Task: estimate the HSE result for CoNiZnGe (#216).
Answer: net magnetization 0.42 μ_B/atom

Task: estimate the GGA-PBEsol result for the (001) surface of SrPd4Si2 (P42/mnm) (3.8 Å film).
Answer: vacuum work function 3.80 eV

Task: estimate the DFT-LDA result for Sr4Fe3IrSi4 (#115).
Answer: density of states within about 0.4 eV of the Fermi energy 0.797 states/eV per atom

Task: estimate the r²SCAN result for a neutral Hf-on-Sc antisite defect in YScHf2P4 (#10) (32-atom cell, from the pure elements).
Answer: defect formation enthalpy ΔHf 0.93 eV

Q: What does GGA-PBEsol give for a Sb-for-Se substitution in Sr2Fe3O3Se2 (#55) (1 in 8)?
A: The energy of substitution is 1.70 eV.

Q: What does HSE give for a neutral S vacancy (next to 2 Cd, 1 Hg and 1 Mg) in Mg2Cd3HgS6 (Cm) (36-atom cell)?
A: The mean radial displacement of the defect's first coordination shell (positive outward) is -0.227 angstrom and the largest host-atom relaxation distance is 1.147 angstrom.

Task: estimate the HSE result for a Cr-for-Te substitution in beta-tellurium trioxide (1 in 8).
Answer: calculated max. energy gap near EF 2.224 eV and calculated energy gap between occupied and unoccupied states 2.224 eV
When undoped TeO3 (VF3-type rhombohedral (phase I, beta-TeO3), R-3c) is measured, the band gap is 3.25 eV (powder).

Q: What does LAK give for Pd5AuIn2 (#139) (remark: doubtful)?
A: The density of states within about 0.4 eV of the Fermi energy is 0.397 states/eV per atom.

Task: estimate the N12-SX result for a (100) slab of BiGaO3 (#62) (8.4 Å film).
Answer: calculated energy gap 3.67 eV

Q: What does r²SCAN give for TiSn3S4Se4 (C2)?
A: The a-axis lattice constant is 12.88 angstrom, the lattice parameter b is 7.516 angstrom and the c is 7.428 angstrom.

Task: estimate the OFR2 result for Zr2VCN2 (#156).
Answer: density of states within about 0.4 eV of the Fermi energy 0.437 states/eV per atom

Q: What does HSE06+D3(BJ) give for the neutral Ta vacancy (site 1 of 2) in PtSnTa2Se8 (#156) (36-atom cell)?
A: The density of states within about 0.4 eV of the Fermi energy is 0.269 states/eV per atom.